Computed values

According to PET-OMAD-S (machine-learned potential), NiAs-type vanadium monophosphide in P6_3/mmc, #194 has an average volume per atom of 13 A^3/atom. In experiments on VP (P63/mmc), the volume is 13.62 Å³/atom (diffraction).